First-principles data

RbAuCO3 (Fmmm) was studied in HSE06+D3, where its volume per atom equals 16 A^3/atom. RbK2Ag3As2 (R-3m) was studied in r²SCAN+rVV10, where its mass density equals 4.83 g cm⁻³, its E_hull (compound itself excluded from the hull) equals -15 meV atom⁻¹ and its atomisation energy per atom equals 2.72 eV per atom. Within r²SCAN+U, CsFe2F7 (Immm) is found to have a maximum local magnetic moment of 4.03 μB, a magnetisation μ_0M of 0.00 T and a magnetic energy difference ΔE = E_other − E_FM (lowest-energy other order) of -127 meV per magnetic atom. BaBe(OH)4 (P-1) was studied in r²SCAN+rVV10, where its formation energy from the elements equals -1.9 eV per atom. VWC2 (P3m1) was studied in DFT (r2SCAN), where its mass density equals 11.09 g cm⁻³, its E_hull (compound itself excluded from the hull) equals 47 meV atom⁻¹, its atomisation energy per atom equals 7.31 eV per atom and its density of states at the Fermi level equals 0.33 per eV per atom. HgTl2O (R-3m) was studied in HSE06+D3, where its magnetization M equals 0.0 Bohr magnetons per atom. Within DFT (r2SCAN), SrScAlO4 (Pnma) is found to have a formation energy from the elements of -3.5 eV per atom. Within DFT (r2SCAN), K2NaInF6 (Fm-3m) is found to have a shear elastic modulus of 26 GPa and an elastic modulus (E) of 65 GPa. Within DFT (r2SCAN), MnFeSi (P-62m) is found to have a maximum local magnetic moment of 3.16 μB, a magnetisation μ_0M of 1.60 T, an abs((N_↑ − N_↓)/(N_↑ + N_↓)) at E_F of 55 % and a magnetic energy difference ΔE = E_other − E_FM (lowest-energy other order) of 101 meV per magnetic atom. alpha-cristobalite GeO2 (P41212) was studied in DFT-PBE, where its mass density equals 3.66 g cm⁻³, its E_hull (compound itself excluded from the hull) equals 7 meV atom⁻¹ and its atomisation energy per atom equals 4.91 eV per atom. Measurements on GeO2 (amorphous) find a density of 3.629 g/cm³. Measurements on GeO2 (phase not stated) find a cohesive energy of 5.01 eV per atom (heats of formation). PdF3 (R-3) was studied in hybrid DFT (HSE06), where its formation energy from the elements equals -1.4 eV per atom. Experimentally, it has a formation enthalpy of -482 kJ/mol, or -1.25 eV/atom. CsBiHf2O6 (Pmc21) was studied in DFT (r2SCAN), where its volume per atom equals 15 A^3/atom. Within DFT (r2SCAN), BaFeBe2H8 (R-3m) is found to have a mass density of 2.41 g cm⁻³ and an atomisation energy per atom of 2.88 eV per atom. Mn3Rh4As (R-3m) was studied in r²SCAN+rVV10, where its theoretical electronic band gap equals 0.0 eV. Within DFT (r2SCAN), RbIrF7 (R3) is found to have a mass density of 4.57 g cm⁻³, an E_hull (compound itself excluded from the hull) of 16 meV atom⁻¹ and an atomisation energy per atom of 3.45 eV per atom. Te4O11F2 (C2) was studied in DFT (r2SCAN), where its shear elastic modulus equals 91 GPa and its elastic modulus (E) equals 217 GPa. Within r²SCAN+rVV10, SnTe (R3m) is found to have a formation energy from the elements of -0.3 eV per atom. In experiments on SnTe (NaCl structure (B1), Fm-3m), the formation enthalpy is -61.2 kJ/mol, or -0.317 eV/atom (298 K). Within hybrid DFT (HSE06), HBO2 (Pna21) is found to have a theoretical electronic band gap of 8.9 eV. Within r²SCAN+rVV10, MgSnF4 (C2) is found to have a formation energy from the elements of -3.1 eV per atom. Within DFT (r2SCAN), UTcC2 (Pnma) is found to have a maximum local magnetic moment of 0.92 μB, a magnetisation μ_0M of 0.26 T, an abs((N_↑ − N_↓)/(N_↑ + N_↓)) at E_F of 62 % and a magnetic energy difference ΔE = E_other − E_FM (lowest-energy other order) of 10 meV per magnetic atom. Within DFT (r2SCAN), Fe2O3 (P-1) is found to have a maximum local magnetic moment of 3.87 μB, a magnetisation μ_0M of 0.54 T and a magnetic energy difference ΔE = E_other − E_FM (lowest-energy other order) of -301 meV per magnetic atom. Measurements on Fe2O3 (maghemite (γ)) find a saturation magnetisation of 0.54 T (298 K). Measurements on Fe2O3 (α, corundum, R-3c) find an ordered moment of 5 μB (for Fe). Within DFT-PBE, LuNbNS (P63mc) is found to have a formation energy from the elements of -1.3 eV per atom. orthorhombic Ag2SO4 (Fddd) was studied in r²SCAN+D4, where its formation energy from the elements equals -1.0 eV per atom. In experiments on Ag2SO4 (Fddd), the formation enthalpy is -716.4 kJ/mol (298 K). FeVF6 (P2/c) was studied in r²SCAN+rVV10, where its mass density equals 3.83 g cm⁻³, its E_hull (compound itself excluded from the hull) equals -3 meV atom⁻¹ and its atomisation energy per atom equals 4.87 eV per atom. Within r²SCAN+rVV10, α-AgSbS2 (C2/c) is found to have a mass density of 5.25 g cm⁻³, an E_hull (compound itself excluded from the hull) of -4 meV atom⁻¹ and an atomisation energy per atom of 3.29 eV per atom. In experiments on it, the density is 5.25 g/cm³ (miargyrite, specific gravity of mineral). Within r²SCAN+U, ZnWMoO4 (Ima2) is found to have a mass density of 8.15 g cm⁻³ and an E_hull (compound itself excluded from the hull) of 105 meV atom⁻¹. LiPd3 (Fm-3m) was studied in DFT-PBE, where its magnetization M equals 0.0 Bohr magnetons per atom. LiMgMn2S4 (P1) was studied in DFT (r2SCAN), where its mass density equals 2.67 g cm⁻³, its E_hull (compound itself excluded from the hull) equals 92 meV atom⁻¹ and its atomisation energy per atom equals 3.88 eV per atom. cubic BaCl2 (Fm-3m) was studied in r²SCAN0, where its volume per atom equals 33 A^3/atom. In the lab, it shows a volume of 32.95 Å³/atom (diffraction). Cs3SbS4 (Cmc21) was studied in r²SCAN+rVV10, where its magnetization M equals 0.0 Bohr magnetons per atom. Within r²SCAN+D4, AsI3 (P-1) is found to have a volume per atom of 39 A^3/atom. As measured, AsI3 (R-3) has a volume of 40.19 Å³/atom (diffraction). Within r²SCAN+U, Cu4CrBr7 (F-43m) is found to have a maximum local magnetic moment of 3.54 μB, a magnetisation μ_0M of 0.11 T, an abs((N_↑ − N_↓)/(N_↑ + N_↓)) at E_F of 93 % and a magnetic energy difference ΔE = E_other − E_FM (lowest-energy other order) of 31 meV per magnetic atom.